{"compound": "thortveitite-type Mn2P2O7", "space_group": "C2/m", "method": "LDA", "spin moment of Mn [μB]": 4.02}
{"compound": "zircon-type YCrO4", "method": "revTPSS", "elastic constant C33 [GPa]": 298, "elastic constant C44 [GPa]": 44.6, "elastic constant C66 [GPa]": 11.2}
{"compound": "Ba8Sn4S15", "space_group": "Pca21", "system": "on the r2SCAN+rVV10 structure", "method": "PBE0", "calculated band gap [eV]": 3.53, "measured": "band gap 2.31 eV (orthorhombic)"}
{"compound": "monoclinic CuHg(SeO3)2", "space_group": "P2_1/c", "method": "B3LYP", "remark": "it relaxed far from the starting structure", "formation energy [eV/atom]": -0.69}
{"compound": "Na2O2", "space_group": "P-62m", "method": "r2SCAN+D3", "calculated least direct gap [eV]": 3.00}
{"compound": "cadmoselite (CdSe)", "method": "r2SCAN+rVV10", "remark": "of the electrons alone, at long wavelengths", "refractive index": 2.53, "birefringence": 0.0335, "measured": "refractive index 2.55 (wurtzite, at 860 nm), size of the birefringence 0.0195 (single crystal, at 2600 nm)"}
{"compound": "trigonal LiNbO3", "method": "LAK", "lattice constant a [Å]": 5.163, "lattice constant c [Å]": 14.066, "measured": "a = 5.148, c = 13.863 Å (single crystal, congruent composition)"}
{"compound": "cubic YbAs", "space_group": "Fm-3m", "method": "SCAN", "lattice constant a [Å]": 5.740, "measured": "a = 5.698 Å (NaCl type)"}
{"compound": "CdCl2-type NiCl2", "space_group": "R-3m", "method": "vdW-DF-cx", "spin moment of Ni [μB]": 1.44, "measured": "ordered moment 2.11 μB (for Ni)"}
{"compound": "cubic NiO", "method": "HSEsol", "highest phonon at Γ with LO-TO splitting [cm⁻¹]": 601, "LO phonon at Γ [cm⁻¹]": 601, "measured": "zone-centre LO phonon 580 cm⁻¹ (298 K, green NiO, infrared)"}
{"compound": "orthorhombic Be4Si2O7(OH)2", "space_group": "Cmc2_1", "method": "r2SCAN+D4", "bulk modulus [GPa]": 75, "measured": "bulk modulus 70 GPa (bertrandite, single crystal, isothermal, static compression)"}
{"compound": "dolomite CaMg(CO3)2", "method": "PET-OMATPES (a learned potential that was trained on r2SCAN), at its own relaxed structure and not DFT's", "formation energy [eV/atom]": -2.29, "measured": "formation enthalpy -558.8 kcal/mol (298 K)"}